crystal & space group & functional & modulus of rigidity (G) [GPa] & Young's modulus [GPa] & observed \\
\hline
B1 lead selenide & - & r²SCAN+rVV10 & 31 & 77 & shear modulus 26.2 GPa (isotropic average of measured elastic constants), Young's modulus 65.2 GPa (rock salt, ultrasonic sound velocity) \\
WSi & P213 & r2SCAN meta-GGA & 143 & 359 & - \\
tetragonal Ir2Hf & I41/amd & DFT (PBEsol) & 129 & 334 & - \\
NbNi3 & Pmmn & r²SCAN+rVV10 & 87 & 233 & - \\
Bi12Ta3MoO28 & P1 & r2SCAN meta-GGA & 53 & 134 & - \\
rhombohedral Sn2Ni2ZrSc & R3m & r²SCAN+rVV10 & 60 & 155 & - \\
tetragonal InCu2BSe4 & I-42m & r2SCAN meta-GGA & 33 & 87 & - \\
orthorhombic ZrTe5 (zirconium pentatelluride) & Cmcm & r²SCAN+rVV10 & 12 & 31 & Young's modulus 110 GPa (orthorhombic, single crystal, 298 K, approximate value, flexural, vibrating reed) \\
cubic La2Sn2O7 (lanthanum stannate) & Fd-3m & r²SCAN+rVV10 & 87 & 223 & - \\
monoclinic Ga3NiZr2 & Cm & r2SCAN meta-GGA & 76 & 191 & - \\
orthorhombic CuNi2Y2 & Immm & DFT (PBEsol) & 29 & 81 & - \\
orthorhombic InBiS & Pnma & r²SCAN+rVV10 & 18 & 45 & - \\